First-principles data

Within BEEF-vdW, F2GdO2Y in C2/m is found to have a largest local spin magnetic moment μ_spin of 6.759 Bohr magnetons. CaF6Re in R-3 (+2% isotropic strain within the (11-20) plane) was studied in DFT-HSE06, where its largest local spin magnetic moment μ_spin equals 1.812 Bohr magnetons, its strain energy equals 2.485 meV/atom and its average in-plane stress (tensile positive) equals 1.446 GPa. CuO3Se in P-1 was studied in LDA+U (remark: not the ground state), where its largest local spin magnetic moment μ_spin equals 0.624 Bohr magnetons. In the lab, CuO3Se (monoclinic, P21/c) shows an ordered moment of 0.73 μB (for Cu, 1.5 K, neutron diffraction). Within optB86b-vdW+U, Cu6O8Si in F-43m is found to have a largest local spin magnetic moment μ_spin of 0.642 Bohr magnetons. HfS8Ti2V in P3m1 was studied in PBEsol+SOC, where its largest local spin magnetic moment μ_spin equals 1.077 Bohr magnetons and its maximum magnitude of the site-projected orbital moment equals 0.011 Bohr magnetons. Within DFT-r2SCAN, Ca5O6V in C2/m (-1% [010] uniaxial strain) (remark: not the ground state) is found to have a largest local spin magnetic moment μ_spin of 2.407 Bohr magnetons, a strain energy of 0.829 meV/atom and an axial stress under uniaxial loading (tensile positive) of -2.047 GPa. Within LDA+U, Ba4CoCuO6 in C2/m is found to have a largest local spin magnetic moment μ_spin of 1.928 Bohr magnetons. M'-type GdO4Ta ([010]–[100] shear strain: +3%) was studied in DFT-PBEsol, where its largest local spin magnetic moment μ_spin equals 6.870 Bohr magnetons, its strain energy equals 2.495 meV/atom and its tangential stress equals 2.140 GPa. Mo3NiSe8 in R-3 was studied in DFT-HSE06 (remark: doubtful), where its largest local spin magnetic moment μ_spin equals 2.082 Bohr magnetons. FeScF6 in R-3 was studied in PBEsol+SOC, where its largest local spin magnetic moment μ_spin equals 4.173 Bohr magnetons and its maximum magnitude of the site-projected orbital moment equals 0.013 Bohr magnetons. Within DFT-HSE06, F6FeFr in R-3m (remark: doubtful: two programs disagree under PBEsol) is found to have a largest local spin magnetic moment μ_spin of 2.625 Bohr magnetons. Within HSEsol, F6NiPt in R-3 is found to have a largest local spin magnetic moment μ_spin of 1.787 Bohr magnetons. MgVCl6 in R-3 (on the lattice of MgCrCl6) was studied in DFT-HSE06, where its largest local spin magnetic moment μ_spin equals 1.064 Bohr magnetons. Within r2SCAN+rVV10, MnO6Sr2Te in I4/m (remark: not the ground state) is found to have a largest local spin magnetic moment μ_spin of 4.306 Bohr magnetons. Ni3O8V2 in Cmce was studied in N12, where its largest local spin magnetic moment μ_spin equals 1.438 Bohr magnetons. In the lab, it shows an ordered moment of 2.28 μB (single crystal, for Ni, 0.1 K, single-crystal neutron diffraction). CoFe in Amm2 was studied in DFT-PBEsol (remark: doubtful: the cells may be in different spin or electronic states, so their differences needn't come from the stated change), where its largest local spin magnetic moment μ_spin equals 1.492 Bohr magnetons. Experiment gives Fe0.5Co0.5 (B2, Pm-3m) an ordered moment of 3 μB (for Fe, ordered alloy, approximate value, polarised neutron diffraction). defect chalcopyrite Ga2MnSe4 (-3.6% isotropic strain within the (001) plane) was studied in B3LYP, where its largest local spin magnetic moment μ_spin equals 4.484 Bohr magnetons, its strain energy equals 10.64 meV/atom and its average in-plane stress (tensile positive) equals -1.842 GPa. In the lab, unstrained Ga2MnSe4 (I-4) shows an ordered moment of 4.8 μB (for Mn, neutron powder diffraction at 4.2 and 3 K). Br2Cl4MnRb2 in I4/mmm was studied in BLYP, where its largest local spin magnetic moment μ_spin equals 2.940 Bohr magnetons. Within DFT-HSE06, AuMnS2 in R-3m (fixed AuCoS2 cell) is found to have a largest local spin magnetic moment μ_spin of 2.066 Bohr magnetons. Within r2SCAN+rVV10+SOC, MnS2 in R-3m is found to have a largest local spin magnetic moment μ_spin of 3.155 Bohr magnetons and a maximum magnitude of the site-projected orbital moment of 0.001 Bohr magnetons. As measured, MnS2 (Pa-3) has an ordered moment of 5 μB (for Mn, 4.2 K). Within B3LYP, Ba2BiO6Os in R-3 (-1.5% [1-100] uniaxial strain) (remark: not the ground state) is found to have a largest local spin magnetic moment μ_spin of 1.685 Bohr magnetons. MgMnC2O6 in R-3 (-1.5% biaxial strain in the (10-10) plane, other dimensions held) was studied in SOGGA11, where its largest local spin magnetic moment μ_spin equals 4.580 Bohr magnetons. NiPSe3 in C2/m (+2.4% isotropic strain within the (001) plane) was studied in DFT-HSE06 (remark: not the ground state), where its largest local spin magnetic moment μ_spin equals 1.516 Bohr magnetons. R-phase BiFeO3 (-0.5% [0001] uniaxial strain) was studied in mBJ, where its largest local spin magnetic moment μ_spin equals 4.002 Bohr magnetons. When unstrained BiFeO3 (rhombohedrally distorted perovskite, R3c) is measured, the ordered moment is 4.11 μB (single crystal, for Fe). CuO3Si in Pmma (under uniaxial strain of +3% in the [010] direction, other dimensions fixed) was studied in rMS-RPBEl (remark: not the ground state), where its largest local spin magnetic moment μ_spin equals 0.696 Bohr magnetons. F6NiPd in R-3 ([0001]–[11-20] shear strain: +2.25%) was studied in LDA+U+SOC, where its largest local spin magnetic moment μ_spin equals 1.827 Bohr magnetons and its maximum magnitude of the site-projected orbital moment equals 0.299 Bohr magnetons. TiMn2O6 in P-31m was studied in DD-RSH-CAM (remark: not the ground state), where its largest local spin magnetic moment μ_spin equals 2.911 Bohr magnetons. CaFO4Ru in C2/m was studied in DFT-HSE06, where its largest local spin magnetic moment μ_spin equals 0.435 Bohr magnetons. EuHO in R-3m was studied in r2SCANh, where its largest local spin magnetic moment μ_spin equals 6.031 Bohr magnetons. Within DFT-r2SCAN, TlCoCl3 in P63/mmc is found to have a largest local spin magnetic moment μ_spin of 2.616 Bohr magnetons. CsCuF6Fr2 in Fm-3m (fixed Fr2CsAgF6 cell) was studied in DFT-PBEsol, where its largest local spin magnetic moment μ_spin equals 1.108 Bohr magnetons. Within DFT (LDA), Mg3NiO4 in Pm-3m (+1.5% [110] uniaxial strain) is found to have a largest local spin magnetic moment μ_spin of 1.096 Bohr magnetons.